Formula; Space group; Case; Functional; Remark; Result; measured
AlAs4AuGa2; I-42m; -; PET-OMAD-S (machine-learned potential); without LO-TO splitting; highest optical phonon frequency at Γ 329 cm-1; -
Be2Cd3STe4; R3m; -; DFT (PBEsol); -; me* 0.13 mₑ; -
NbTiVW; F-43m; -1.5% biaxial strain in the (001) plane; DFT (r2SCAN); -; lowest zone-center optical phonon frequency (negative if imaginary) 157.9 cm-1; -
B2Ni2Zr; I4/mmm; -; DFT (PBEsol); -; cell volume per atom 10.1 Å3/atom; -
LuNaS2; R-3m; +1.5% biaxial strain in the (0001) plane; DFT (PBEsol); -; "lowest zone-center optical phonon frequency (negative if imaginary) 118.2 cm-1; orientationally averaged electronic relative permittivity εr,∞ 5.447; n_avg (long-wavelength limit, mean over directions) 2.334; birefringence (ne − no) -0.343"; -
Be2MgS2Se; Cc; +2.4% uniaxial strain along [001]; SG4; -; lowest zone-center optical phonon frequency (negative if imaginary) 85.54 cm-1; -
Al6AsP5; P-4m2; +1.6% uniaxial strain along [001], other dimensions held; RS-DDH; -; computed minimum vertical band gap 2.248 eV; -
Ru3Zr5; P4/mmm; -0.75% uniaxial strain along [110]; WC; -; density of states within about 0.2 eV of the Fermi energy 0.723 states/eV per atom; -
CSc2; R-3m; -; hybrid DFT (HSE06); -; cell volume per atom 17.6 Å3/atom; -
Ga4Pb; I4/m; -; PBEsol+D3(BJ); doubtful; density of states within about 0.2 eV of the Fermi energy 0.387 states/eV per atom; -
LaRhP; I41md; -1.6% uniaxial strain along [110]; MACE-MPA-0 (machine-learned potential); without LO-TO splitting; highest optical phonon frequency at Γ 260 cm-1; -
CuMg3Si2Y3; P-62m; -; DFT (LDA); -; computed bandgap 0.00 eV; -
spinel GeNi2O4; -; -2% biaxial strain in the (001) plane; r²SCAN+rVV10; -; magnetic moment per atom 0.57 μ_B/atom; -
Ag2CdGeS2Te2; C2; -; MACE-MPA-0 (machine-learned potential); -; bulk modulus K 39 GPa; -
AsF6Fe; R-3; -; DFT (r2SCAN); "not the ground state; doubtful: two programs disagree under PBEsol"; computed bandgap 1.03 eV; -
Fe2Si2Y; I4/mmm; -; vdW-DF3-opt2; -; lowest zone-center optical phonon frequency (negative if imaginary) 163.5 cm-1; -
InGaB2N4; I-42m; -; r²SCAN+rVV10; -; computed bandgap 2.33 eV; -
ordered InP0.75Sb0.25; Pmm2; -; DFT (LDA); without LO-TO splitting; highest optical phonon frequency at Γ 327 cm-1; -
S2Sb; C2/m; -; r²SCAN+D3(BJ); -; formation enthalpy -0.34 eV per atom; -
FLiO3S; C2/m; -1.5% biaxial strain in the (001) plane; HSE06+D3(BJ); -; lowest zone-center optical phonon frequency (negative if imaginary) -26.95 cm-1; -
As2MgPb2; C2/m; -; HSE12s; -; cell volume per atom 26.8 Å3/atom; -
Li2MgSb2Zn; P-4m2; -; DFT (PBEsol); -; "hole effective mass (harmonic mean over directions) 0.162 mₑ; GH 27.08 GPa; Hill Young's modulus EH 67.02 GPa; elastic constant C11 81.71 GPa; elastic constant C12 17.76 GPa"; -
BaLu2S4; Fd-3m; -; r²SCAN+D3(BJ)-ATM; -; cell volume per atom 28.3 Å3/atom; BaLu2S4 (Pnma): volume = 24.44 Å³/atom (293 K, diffraction)
AgAlGeS2Se2; C2; -; r²SCAN+D3(BJ); doubtful; hole effective mass (harmonic mean over directions) 1.185 mₑ; -